In experiments on Ta4AlC3 (P63/mmc), the bulk modulus is 261 GPa (high-pressure X-ray diffraction). At the B3LYP level, Ta4AlC3 MAX phase shows a B_0 of 237 GPa. As measured, CaSi2O5 (C2/c) has a bulk modulus of 178.2 GPa (single crystal, single-crystal X-ray diffraction to 5.9 GPa). At the r2SCANh level, monoclinic CaSi2O5 shows a B_0 of 186 GPa.